Measurements on unstrained YCuO2 (3-layer polytype, R-3m) find a = 3.53, c = 17.13 Å (powder). Within r2SCAN meta-GGA, 3R-YCuO2 (+2% uniaxial strain along [11-20]) is found to have a c-axis lattice parameter of 16.92 Å, a ρ of 4.950 g cm⁻³, an average nearest-neighbor distance of 1.925 Å, a minimum first-shell coordination distance d_min of Y of 2.277 Å, a maximum first-shell Y–neighbour separation r_max of 2.298 Å and an average Poisson strain of -0.480 %.

Within PBEsol+DMFT, La2Co3Ni (R-3m) is found to have a maximum PM-phase persistent d-shell moment of 0.419 μ_B, a max. instantaneous d moment of 1.501 μ_B and a quasiparticle mass renormalization of 1.706.